Calculated properties

formula  space group  case  theory  result  measured
TaNb3AsBi3  Pmm2  -  r²SCAN  unit-cell edge length a 3.689 Å; unit-cell edge length b 3.724 Å; c 12.62 Å; crystal density 11.13 g/cm³; mean nearest-neighbour distance 2.781 Å; shortest center-to-vertex distance in the Ta coordination polyhedron 2.844 Å  -
LaPt3Al2  P6/mmm  -  r²SCAN  unit-cell edge length a 5.638 Å; c 3.955 Å; crystal density 11.87 g/cm³; mean nearest-neighbour distance 2.677 Å; average distance from Pt to its 8 nearest neighbors 2.690 Å  -
Ca5Se4Te  I4/m  -  r²SCAN  unit-cell edge length a 9.525 Å; c 6.043 Å; crystal density 3.901 g/cm³; mean nearest-neighbour distance 2.943 Å; shortest center-to-vertex distance in the Te coordination polyhedron 3.022 Å; distance from Te to its farthest first-shell neighbor 3.120 Å  -
SiP  R3m  +3% uniaxial strain along [1-100]  rev-vdW-DF2  unit-cell edge length a 3.605 Å; c 22.48 Å; crystal density 2.368 g/cm³; mean nearest-neighbour distance 2.287 Å; shortest center-to-vertex distance in the Si coordination polyhedron 2.286 Å; distance from Si to its farthest first-shell neighbor 2.371 Å  unstrained SiP (Cmc21): density 2.4 g/cm³ (powder)
cubic BaFeO3  Pm-3m  -  r²SCAN  unit-cell edge length a 3.939 Å; crystal density 6.552 g/cm³; mean nearest-neighbour distance 2.133 Å  a = 3.97 Å (cubic perovskite, powder); BaFeO3 (perovskite type): density 6.303 g/cm³ (X-ray cell volume)
In2AlP2As  Cm  -  HSE  unit-cell edge length a 21.37 Å; unit-cell edge length b 4.120 Å; c 7.135 Å; crystal density 4.411 g/cm³; mean nearest-neighbour distance 2.465 Å; lattice parameter β (conventional cell) 109.4 °  -
LuTiGe  P4/nmm  -  r²SCAN  unit-cell edge length a 3.991 Å; c 7.466 Å; crystal density 8.250 g/cm³; mean nearest-neighbour distance 2.800 Å  a = 3.992, c = 7.446 Å (powder X-ray diffraction)
WPd3  I4/mmm  [110] axis strained uniaxially by +2%  r²SCAN  unit-cell edge length a 3.882 Å; c 7.899 Å; crystal density 14.04 g/cm³; mean nearest-neighbour distance 2.714 Å; shortest center-to-vertex distance in the Pd coordination polyhedron 2.714 Å; distance from Pd to its farthest first-shell neighbor 2.775 Å  -